Computed values

## magnesium vanadium oxide (MgV2O6) (C2/m)
B3LYP results
theoretical direct band gap: 4.497 eV

## Fe-Ga compound FeGa3 (P4_2/mnm), -1.5% uniaxial strain along [100]
PBEsol results
mean atomic volume: 15.5 A^3/atom
experimental value: unstrained FeGa3 (P42/mnm): volume 16.07 Å³/atom (diffraction)

## barium lead sulfide (Ba3PbS4) (P4/mmm)
WC results
hole eff. mass (directional harmonic avg.): 0.331 mₑ

## tetragonal KMnF3 (I4/mcm)
LDA results
remark: not the ground state
net magnetization: 1.00 μB/atom